Computed values

- Ti2LaKO6 (C2/m, no. 12), under uniaxial strain of -1% in the [010] direction: DFT-HSE06 calculated Eg^dir 5.140 eV
- dicobalt carbide (Co2C) (Pnnm, no. 58): LAK density of states within about 0.2 eV of the Fermi energy 0.946 states/eV per atom
- InSn2N (R-3m, no. 166): DFT-PBEsol elastic stiffness c13 28.38 GPa, elastic stiffness c33 92.12 GPa, elastic stiffness c44 6.99 GPa, Poisson's ratio (Hill) 0.361
- Ag2Pt3PdS6 (C2/m, no. 12): r²SCAN+SOC (remark: doubtful) hole conductivity effective mass (directional harmonic mean) 0.848 m_e
- BiLi2RbBr3Cl3 (P1, no. 1): DFT-PBEsol isotropic aggregate VS 1.362 km/s, θD from the mean sound velocity 143.4 K
- Ga3Al2P2Sb3 (R3m): r²SCAN+D3(BJ) (remark: doubtful) conduction-band effective mass 0.43 m_e
- Pd3O8 (R-3): DFT (LDA) density of states within about 0.4 eV of the Fermi energy 0.524 states/eV per atom
- HfTaAg (P4/nmm): DFT-r2SCAN E_form -0.05 eV per atom
- Sc8S5O7 (C2, no. 5): BEEF-vdW (remark: doubtful: it includes the strain energy of another functional's geometry) E_form -2.78 eV per atom
- CaAl2B2O7 (R32): HSEsol calculated Eg^dir 6.451 eV
- Ni2CoMgC (P4/mmm, no. 123): PBEsol+SOC calculated VBM–CBM gap 0.00 eV
- AlCo2Si (Fm-3m, no. 225): vdW-DF2 density of states within about 0.2 eV of the Fermi energy 0.340 states/eV per atom, average band velocity magnitude at EF 5.445 10⁵ m/s, spin polarization near the Fermi level 48.44 %, modulus of rigidity (Hill average) 80.67 GPa, Young's modulus E in the Hill approximation 209.5 GPa, elastic stiffness c11 259.0 GPa
- PdV5 (Cmmm, no. 65): DFT-r2SCAN longest V bond length in the first coordination shell 3.081 Å
- SbInSe3 (P21/m, no. 11): DFT-PBEsol modulus of rigidity (Hill average) 18.22 GPa, Young's modulus E in the Hill approximation 45.69 GPa, Poisson's ratio (Hill) 0.254, longitudinal sound velocity vl (polycrystalline) 3.060 km/s, isotropic aggregate VS 1.758 km/s
- SrMn2Bi2 (P-3m1): SCAN (remark: not the ground state) density of states within about 0.2 eV of the Fermi energy 0.274 states/eV per atom, spin polarization near the Fermi level -66.53 %, max. atomic spin moment ms 4.435 μB
- WHf2Si6 (C222, no. 21): DFT-r2SCAN density of states within about 0.2 eV of the Fermi energy 0.212 states/eV per atom
- ZrScSi2As2 (P4mm, no. 99): DFT-PBEsol calculated VBM–CBM gap 0.00 eV
- In4AgCu (P4/mmm, no. 123): DFT-r2SCAN (remark: without LO-TO splitting) highest optical phonon frequency at Γ 163 1/cm
- Mo2GeSi3 (Amm2, no. 38): HISS density of states within about 0.2 eV of the Fermi energy 0.048 states/eV per atom
- Al7Zr4B (P-6m2, no. 187): DFT-HSE06 density of states within about 0.4 eV of the Fermi energy 0.286 states/eV per atom, maximum zone-centre vibrational frequency of the computational cell 486.4 1/cm
- CaAg2 (Imma), +3% biaxial strain in the (010) plane: MACE-MPA-0 (machine-learned potential) V/N 24.9 Å^3/atom [measured: unstrained CaAg2 (Imma): volume = 23.05 Å³/atom (diffraction)]
- Ga3InBSb5 (R3m, no. 160): DFT (LDA) calculated VBM–CBM gap 0.00 eV
- TiIrZnAl (F-43m): DFT-PBEsol elastic stiffness c44 119.0 GPa, Poisson's ratio (Hill) 0.377
- AlScN2 (P4/mmm, no. 123), (001) in-plane biaxial strain of +1.2%: TPSS calculated VBM–CBM gap 0.84 eV
- alpha-oxygen (O), at 1.5 gigapascals: rVV10 max. atomic spin moment ms 0.644 μB
- Rh3Pd2PtO6 (C2/m): optB88-vdW (remark: doubtful: it includes the strain energy of another functional's geometry) mixing enthalpy with respect to R-3m RhPdO2 and R-3m RhPtO2 1.057 meV atom⁻¹
- Zn2Mg2STe2Se (Pm, no. 6): DFT-PBEsol hole conductivity effective mass (directional harmonic mean) 0.309 m_e, modulus of rigidity (Hill average) 18.38 GPa, Young's modulus E in the Hill approximation 48.98 GPa, Poisson's ratio (Hill) 0.333, longitudinal sound velocity vl (polycrystalline) 4.128 km/s
- GaAg3Ba2 (Pmm2, no. 25): PET-OMat-S (machine-learned potential) V/N 30.2 Å^3/atom
- Mo2HfTaP4 (Amm2, no. 38): PET-OMat-S (machine-learned potential) lowest zone-center optical phonon frequency (negative if imaginary) 106.8 1/cm
- β-cristobalite silicon(IV) oxide (I-42d, no. 122), [110]–[001] shear strain: +1.5%: Tersoff (force field) strain energy per atom 0.413 meV atom⁻¹, shear component of the stress tensor 0.559 GPa
- LiCuGa2Se4 (I-4): HISS calculated VBM–CBM gap 2.57 eV
- FeGa (Cmcm): DFT-r2SCAN (remark: not the ground state) lowest zone-center optical phonon frequency (negative if imaginary) 76.46 1/cm